formula	symmetry	system	theory	remark	result	measured
TiTaHfRu3	P3m1	-	PET-MAD-S 1.6 (machine-learned potential)	-	frequency of the lowest Γ-point optical mode (negative values denote imaginary frequencies) 131.0 cm^-1	-
TiWN	P31m	-	DFT (PBEsol)	-	electronic DOS in a window of about ±0.2 eV centered on the Fermi energy 0.408 states/eV per atom; Hill-averaged shear modulus GH 164.3 GPa; aggregate Young's modulus Y (VRH) 415.3 GPa; C11 520.6 GPa; C12 166.9 GPa; C13 194.9 GPa	-
KGeSb	P3m1	-	MACE-MPA-0 (machine-learned potential)	without LO-TO splitting	ω_max(Γ) 182 cm^-1	-
CaInSiH	P3m1	-	rSCAN	-	ΔHf -0.31 eV/atom	-
Pd2Cu	P6_3/mmc	-	DFT (PBEsol)	-	V/N 13.6 A^3/atom	-
rutile SnO2	P4_2/mnm	+3% [100]/[001] shear strain	DD-r2SCANH	-	theoretical band-gap energy 3.70 eV	SnO2 (P42/mnm): band gap = 3.5 eV (n-type electrode)
Pb2ScNbO6	P4/mmm	-	HSE06 hybrid DFT	-	theoretical band-gap energy 2.49 eV	Pb2ScNbO6 (alloy, Pm-3m): band gap = 3.2 eV (optical absorption edge)
Zr2Co2FeNi	C2/m	on the lattice of Zr2Co2NiPd	optB86b-vdW	-	electronic DOS in a window of about ±0.2 eV centered on the Fermi energy 1.026 states/eV per atom; spin polarisation in the vicinity of the Fermi level -26.63 %; max. atomic spin moment ms 1.716 Bohr magnetons	-
InGaAl2N3As	Cm	-	DFT (PBEsol)	-	frequency of the lowest Γ-point optical mode (negative values denote imaginary frequencies) 118.7 cm^-1	-
Ta2Sn2S7Se	P3m1	-0.75% [11-20] uniaxial strain	MVS	-	electronic DOS in a window of about ±0.4 eV centered on the Fermi energy 0.281 states/eV per atom	-
RaPbSO6	P312	-	DFT-LDA	-	ΔHf -1.64 eV/atom	-
Co2HfSi2	I4/mmm	+0.75% biaxial strain in the (100) plane	HSE06 hybrid DFT	-	electronic DOS in a window of about ±0.2 eV centered on the Fermi energy 0.287 states/eV per atom; energy relative to the unstrained structure 1.687 meV/atom; ⟨σ∥⟩ (tension positive) 2.861 GPa	-
In2GaAl2As5	I-4m2	-	DFT-LDA	-	V/N 24.3 A^3/atom	-
L12 Fe3Pt	-	(110) plane strained biaxially by +1.2%	TM	-	net magnetic moment μ 2.17 Bohr magnetons per atom	unstrained Fe3Pt (Cu3Au (L1_2) type, ordered, Pm-3m): saturation moment per atom = 2.2 μB (extrapolated to 0 K, magnetization)
NbZr2C	Cmcm	+3% biaxial strain parallel to (010), zero out-of-plane strain	DFT (PBEsol)	-	electronic DOS in a window of about ±0.2 eV centered on the Fermi energy 0.970 states/eV per atom; energy relative to the unstrained structure 31.69 meV/atom; ⟨σ∥⟩ (tension positive) 9.631 GPa	-
Mg3BN3	P4/mmm	-	DFT-LDA	-	V/N 10.5 A^3/atom	Mg3BN3 (P63/mmc): volume = 12.46 Å³/atom (diffraction)
Ag2Pd2SnSb	P4mm	-	HSE06 hybrid DFT	-	ΔHf -0.29 eV/atom	-
MoAu6Al	P4/mmm	-	HISS	not the ground state	theoretical band-gap energy 0.00 eV	-
YAgSSe	Cmm2	-	vdW-DF-cx	-	CBM effective mass 0.36 mₑ	-
Au2TiAl	Fm-3m	with the lattice vectors of Zr2TiAl	HSE06 hybrid DFT	without LO-TO splitting	ω_max(Γ) 113 cm^-1	-
CuPtCd4	P4/mmm	-	DFT-LDA	-	V/N 19.8 A^3/atom	-
LuTlSSe	P-6m2	-	DFT (PBEsol)	-	frequency of the lowest Γ-point optical mode (negative values denote imaginary frequencies) 34.21 cm^-1; average ε∞ 8.493; direction-averaged n(0) 2.914; refractive index difference ne − no 0.150	-
SrLaYAg	P4mm	with the lattice vectors of CaLaYAg	HSE06 hybrid DFT	-	electronic DOS in a window of about ±0.2 eV centered on the Fermi energy 0.847 states/eV per atom	-
Co2GeS4	I-42m	-	r2SCAN meta-GGA	-	unit-cell edge length a 5.283 Å; unit-cell parameter c 10.11 Å; crystallographic density Dx 3.750 g/cm3; mean nearest-neighbour distance 2.246 Å	-
Zr2VAl3	R-3m	+2.4% [0001] uniaxial strain	DFT (PBEsol)	without LO-TO splitting	ω_max(Γ) 471 cm^-1	-
InGa2BN4	R3m	-	HSE06 hybrid DFT	-	theoretical band-gap energy 2.10 eV	-
NbSiBi	P4/nmm	-	DFT (PBEsol)	without LO-TO splitting	ω_max(Γ) 364 cm^-1	-
InGa2AlAs4	Amm2	-2% uniaxial strain along [100]	DFT-LDA	-	V/N 23.3 A^3/atom	-
K2HfTeO6	Fm-3m	ε = +2.4% along [001], all other strain components zero	DFT (PBEsol)	-	frequency of the lowest Γ-point optical mode (negative values denote imaginary frequencies) 119.0 cm^-1; average ε∞ 4.303; direction-averaged n(0) 2.074; refractive index difference ne − no 0.010	-
TiWSi2C4	P3m1	-	PET-OMAD-S (machine-learned potential)	-	V/N 11.5 A^3/atom	-
MgZn4O5	R-3m	-	r2SCAN meta-GGA	-	unit-cell edge length a 3.011 Å; unit-cell parameter c 36.81 Å; crystallographic density Dx 6.307 g/cm3; mean nearest-neighbour distance 2.123 Å	-
MgBeZn4Se2Te4	Cm	-	r2SCAN meta-GGA	-	average ε∞ 6.806; direction-averaged n(0) 2.609	-